Calculated properties

formula; symmetry; system; functional; remark; result; experiment
ordered In0.4Al0.6As0.6Sb0.4; R3m; -; PBE; -; calculated band gap 0.00 eV; -
CdSeO3; Pnma; -; PET-OMAD-S (machine-learned potential); -; volume 13.5 Å³ per atom; volume = 13.43 Å³/atom (298 K, diffraction)
Na7MnAs4; P-42m; at 1 GPa; PBEsol; -; largest spin moment on one atom 2.737 μB; -
YNi2B2C; I4/mmm; -; RPBE; -; volume 11.2 Å³ per atom; -
AuCuO; Cmme; -; PBE+U; -; mean electron mass 0.55 electron masses; -
WSeTe; -; two-dimensional crystal; PBEsol; -; "lattice constant a 3.383 Å; mean distance to the nearest neighbour 2.594 Å; height between the outermost atoms 3.492 Å; shortest distance from Se to its first shell of neighbours 2.538 Å; longest distance from Se to its first shell of neighbours 2.538 Å"; -
high quartz (SiO2); -; -; PBE0@PBE; -; calculated smallest direct gap 8.415 eV; SiO2 (P42/mnm): optical gap = 8.75 eV (single crystal, 290 K, optical absorption threshold)
Pb2Hg2S3Se; P3m1; -; HSE06@PBE; doubtful: the step to a band edge, which was taken from another method's bands, may not hold here; calculated smallest direct gap 1.008 eV; -
Co10Pd5Ni; Pm; +1% uniaxial strain along [001]; PBEsol; -; "density of states within about 0.4 eV of the Fermi level 0.963 states/eV per atom; spin polarisation near the Fermi level -67.23 %; largest spin moment on one atom 1.871 μB; energy relative to the unstrained cell 1.159 meV/atom; uniaxial stress, positive in tension 3.050 GPa"; -
PtFe; R-3m; -; PBEsol; -; "density of states within about 0.2 eV of the Fermi level 0.758 states/eV per atom; mean Fermi velocity 4.442 10⁵ m/s; spin polarisation near the Fermi level -49.84 %; largest spin moment on one atom 2.819 μB"; PtFe (chemically ordered): ordered moment = 2.8 μB (for Fe, neutron diffraction)
Pb3Si; P3m1; -; r2SCAN; doubtful; mean Fermi velocity 4.175 10⁵ m/s; -
MoS2; -; two-dimensional crystal; PBE; -; work function 5.76 eV; -
hcp In; P63/mmc; -; PBE; -; elastic Debye temperature 71.42 K; In (tetragonal, I4/mmm): Debye temperature = 110 K (calorimetric)
MgGe2O5; Cmcm; -; PBE; -; volume 11.0 Å³ per atom; -
corundum-type Ti2O3; R-3c; +1% uniaxial strain along [0001]; GFN1-xTB (tight binding); -; volume 9.5 Å³ per atom; unstrained Ti2O3 (R-3c): volume = 10.53 Å³/atom (diffraction)
VTaC2; P2/m; -; LAK; doubtful: it includes the strain energy of another functional's geometry; energy of formation -0.56 eV per atom; -
WTa3Se4Te4; P3m1; -; rVV10; -; volume 25.2 Å³ per atom; -
GaYN2; P3m1; -; PBE; -; "lattice constant a 3.561 Å; lattice constant c 5.516 Å; density 5.116 g/cm³; mean distance to the nearest neighbour 2.044 Å"; -
PdAu2In3; Cmmm; -3% biaxial strain in the (100) plane; PET-OMAD-S (machine-learned potential); doubtful: it relaxed to a cell whose proportions differ from the given one's by over 8%; volume 19.9 Å³ per atom; -
Ba3SrNb2O9; P6_3/mmc; -0.75% uniaxial strain along [1-100]; PET-OMat-S (machine-learned potential); -; "energy relative to the unstrained cell 0.344 meV/atom; uniaxial stress, positive in tension -0.871 GPa"; -
K3LiO2; Pn-3m; -; r2SCAN; -; "density 2.251 g/cm³; mean distance to the nearest neighbour 2.655 Å; lattice constant a 6.131 Å; mean distance from the K site to its 4 nearest neighbours 2.655 Å"; -
YNbO4; Pnna; on the lattice of BiNbO4; PBEsol; -; calculated band gap 3.28 eV; unstrained YNbO4 (C2/c): optical gap = 4.3 eV (luminescence excitation spectrum)
AlN; F-43m; -; PBE0; -; calculated band gap 5.28 eV; band gap = 5.34 eV (zinc blende, indirect)
Ni2VSb; Fm-3m; on the lattice of Ni2MnSb; WC; -; net moment 0.40 μB per atom; -
InAuB2C2; P-3m1; -; r2SCAN+rVV10; doubtful: it relaxed to a cell whose proportions differ from the given one's by over 8%; density of states within about 0.2 eV of the Fermi level 0.189 states/eV per atom; -
ordered Ga0.5Al0.5As0.5Sb0.5; P3m1; +3.6% uniaxial strain along [1-100]; LDA; -; "energy relative to the unstrained cell 8.865 meV/atom; uniaxial stress, positive in tension 3.178 GPa"; -
KBr; Fm-3m; on the lattice of KCl; PBEsol; -; static permittivity 4.4; unstrained KBr (NaCl structure, Fm-3m): static permittivity = 4.78
SnAl4; I4/mmm; -; PBE; -; volume 19.1 Å³ per atom; -
CaSc2Si2; P4mm; -; PET-OMAD-S (machine-learned potential); -; energy of formation -0.26 eV per atom; -
ordered Cd0.5Hg0.5S; R3m; +1.2% biaxial strain in the (0001) plane; r2SCAN; -; "lattice constant a 4.234 Å; lattice constant c 20.20 Å; density 5.991 g/cm³; mean distance to the nearest neighbour 2.566 Å; shortest distance from S to its first shell of neighbours 2.560 Å; longest distance from S to its first shell of neighbours 2.582 Å"; -
ordered Zr0.25Ti1.75N; Amm2; -2% uniaxial strain along [001]; GFN1-xTB (tight binding); -; volume 12.4 Å³ per atom; -
InGa2As3; P3m1; -; PET-OMAD-S (machine-learned potential); -; "shear modulus (Hill average) 30.52 GPa; Young's modulus (Hill average) 78.11 GPa; elastic constant C11 104.5 GPa; elastic constant C12 38.01 GPa; elastic constant C13 32.02 GPa; elastic constant C33 119.3 GPa"; -